Simulation summary

formula; symmetry; functional; mean hole mass [mₑ]; measured
cotunnite-type PbBr2; Pnma; r²SCAN, averaged at 300 K; 1.86; -
LuOI; P4/nmm; r²SCAN+rVV10, averaged at 300 K; 0.65; -
Zn2SeCl2; I-4m2, tetragonal; r²SCAN+D4, averaged at 300 K; 0.88; -
BS; C2/m; r²SCAN+rVV10, averaged at 300 K; 1.62; BS (R-3m): hole mass = 0.93 m_e (in the basal plane, 295 K, micro-ARPES)
Fe7GaN8; F-43m, cubic; r²SCAN, averaged at 300 K; 1.54; -
SrMg2Sb2; P-3m1, trigonal; r²SCAN, averaged at 300 K; 0.50; -
alpha-potassium ditelluride; -; r²SCAN+rVV10, averaged at 300 K; 1.18; -
RbBiF4; Cmc21; r²SCAN, averaged at 300 K; 1.61; -